DFT results

In5NiCo4 (P4/mmm), (110)-oriented surface, film thickness 8.7 Å
functional: HSE12
remark: doubtful: it includes the strain energy of another functional's geometry
surface formation energy: 0.30 J/m2

monteponite (CdO)
functional: rSCAN
remark: doubtful: the average over energy may be far from the value at the Fermi level itself, and can even change the other way
average DOS within approximately ±0.4 eV of the Fermi level: 0.235 states/eV per atom

NiFe5Mn (R3m)
functional: LDA
remark: doubtful: it includes the strain energy of another functional's geometry
E_form: 0.23 eV per atom

B20 PtAl (P213), Ni substituting for Pt, 1 in 32
functional: PBEsol
remark: doubtful
average DOS within approximately ±0.4 eV of the Fermi level: 0.204 states/eV per atom

GaNiFe2 inverse Heusler alloy
functional: N12
net magnetic moment μ: 1.17 μB/atom
experimental value: saturation moment per atom 1.222 μB (inverse Heusler, Hg2CuTi type, SQUID magnetometry)

AlMn3Nb2 (P6_3/mmc)
functional: PBEsol
polycrystalline shear wave velocity: 2.780 km s⁻¹
Debye characteristic temperature from elastic data: 393.7 K

InCdSbTe (R3m), As-on-Sb substitution (As_Sb), site fraction 1/7
functional: r²SCAN+D3(BJ)-ATM+SOC
remark: doubtful: it includes the strain energy of another functional's geometry
substitution energy: -0.21 eV

TiMnCoGa (F-43m), neutral Co-on-Ti antisite, 32-atom cell, from the pure elements
functional: PET-OMat-S (machine-learned potential)
E_f: 1.05 eV

Pd9VTa2 (P4/mmm)
functional: r2SCAN
remark: not the ground state; doubtful: the average over energy may be far from the value at the Fermi level itself, and can even change the other way
average DOS within approximately ±0.4 eV of the Fermi level: 0.554 states/eV per atom

Sn2RbCsO3 (R-3m), S-on-O substitution (S_O), site fraction 1/12
functional: CAM-B3LYP
calculated largest energy gap near the Fermi level: 4.816 eV
calculated E_gap (HOMO-LUMO): 4.816 eV

MgHgZnS3 (Imm2), (010) surface, 8.0 Å film
functional: HSE06
calculated band gap: 2.54 eV

CuZr4As (P4/mcc), Au-on-Cu substitution (Au_Cu), site fraction 1/4
functional: r²SCAN+SOC
average DOS within approximately ±0.4 eV of the Fermi level: 0.800 states/eV per atom

Cu2SO5 (C2/m), P substituting for O (site 3 of 4), 1 in 20
functional: r2SCAN
lattice parameter a: 9.833 Å
unit cell dimension b: 6.204 Å
c-axis lattice parameter: 7.688 Å
average distance from the dopant site to its nearest neighbor: 1.611 Å
per-atom volume change ΔV/V0: 6.589 %

InAg2, (001) surface slab, ~12 Å thick ({0001} of the parent hexagonal lattice), outermost In replaced by Au
functional: PBEsol
remark: doubtful
average DOS within approximately ±0.2 eV of the Fermi level: 0.375 states/eV per atom

CoNbSi (F-43m)
functional: HSE06
lattice parameter a: 5.561 Å
crystallographic density Dx: 6.951 g/cm3
mean distance to the closest neighbouring atom: 2.408 Å
average distance between Si and its 4 nearest neighbours: 2.408 Å

SrZnGa (Imm2), neutral Ga vacancy, 24-atom cell
functional: HISS
average DOS within approximately ±0.4 eV of the Fermi level: 0.378 states/eV per atom